Computed values

compound, symmetry, system, functional, remark, average volume per atom [Å3/atom], observed
PdAu, "R-3m, rhombohedral", -1% biaxial strain in the (10-10) plane, PBEsol, -, 15.6, -
Mn3NiF8, "P-42m, tetragonal", -, PBEsol, -, 11.4, -
Ni4AgCuSn2, "P4/mmm, tetragonal", -0.5% uniaxial strain along [100], PBE, -, 14.5, -
ordered Ge0.5Si0.5O2, "I-4, tetragonal", +2% uniaxial strain along [001], PBEsol, -, 15.5, -
zinc-blende ZnS, "F-43m, cubic", -0.5% biaxial strain in the (111) plane, LDA, -, 18.6, unstrained ZnS (F-43m): volume 20.51 Å³/atom (diffraction)
ordered SnS0.4Se0.6, "C2/m, monoclinic", -, SevenNet-l3i5 (machine-learned potential), -, 26.6, -
Li2MnN2, "P-3m1, trigonal", -, LAK, -, 8.4, -
Sn5SSeTe3, I4mm, -, CHGNet 0.3.0 (machine-learned potential), -, 30.9, -
Hf2WSiC4, "P3m1, trigonal", at 2 GPa, PET-OMAD-S (machine-learned potential), -, 13.4, -
NaSn2As2, "R-3m, rhombohedral", +0.5% biaxial strain in the (0001) plane, PBEsol, -, 25.6, unstrained NaSn2As2 (R-3m): volume 25.55 Å³/atom (diffraction)
Hf3TiCN3, P4mm, -1% biaxial strain in the (110) plane, r2SCAN, -, 11.2, -
YInGa2N4, Pmmm, -, PBEsol, -, 11.8, -
ordered ZrTaSi1.5Ge0.5, "Pm, monoclinic", -, PET-MAD-S 1.6 (machine-learned potential), -, 17.3, -
SnSb2Te4, "I-4m2, tetragonal", -, PBE, -, 34.3, SnSb2Te4 (R-3m): volume 31.94 Å³/atom (diffraction)
Cs2FCl, "R-3m, rhombohedral", +2.4% biaxial strain in the (0001) plane, SevenNet-0 (machine-learned potential), -, 36.4, -
Y6CoBr10, "P-1, triclinic", -3% uniaxial strain along [100], PBEsol, "doubtful: the cells may differ in a second way, such as a distortion that only some of them made, so their differences needn't come from the stated change", 29.5, -
SnGeO3, "R32, rhombohedral", -, MACE-MPA-0+D3(BJ) (machine-learned potential), -, 12.6, -
NbSSe, "P63mc, hexagonal", at 1 GPa, vdW-DF-C09, -, 19.9, -
Ca3BiCoO6, "R-3c, rhombohedral", -, PBE+U, -, 12.9, -
NaYC2O6, C2, +0.8% uniaxial strain along [100], MACE-MPA-0 (machine-learned potential), -, 12.6, -
TlAuBi2, "P4/mmm, tetragonal", -, PET-OMAD-S (machine-learned potential), -, 26.0, -
TiAl, "P-6m2, hexagonal", -, AM05, -, 16.3, -
IrPdNi2Si2Ge2, "Pm, monoclinic", -1.5% biaxial strain in the (001) plane, PET-OMat-S (machine-learned potential), -, 14.2, -
MnCoB4, "Pmm2, orthorhombic", -, PBEsol, -, 7.6, -
Ga2AlPAs2, "P3m1, trigonal", -, PET-OMat-S (machine-learned potential), -, 22.7, -
ordered K0.5Rb1.5NiO2, "Amm2, orthorhombic", -, SevenNet-l3i5 (machine-learned potential), -, 22.9, -
ordered ZnSe0.25S0.75, "P-43m, cubic", -, Stillinger-Weber (force field), -, 20.8, -
TiV2NbO8, Immm, -, PBEsol, -, 10.4, -
FeCoPd2, Fm-3m, -, MACE-MPA-0 (machine-learned potential), -, 14.1, -
ZrGe3Si2N8, Pm, -, PET-MAD-S 1.6 (machine-learned potential), -, 12.4, -
BaZrFe4P4, "C2/m, monoclinic", +1.6% biaxial strain in the (100) plane, PBE, -, 15.0, -
Ga3PSb2, "P3m1, trigonal", +3% uniaxial strain along [11-20], PBEsol, -, 26.0, -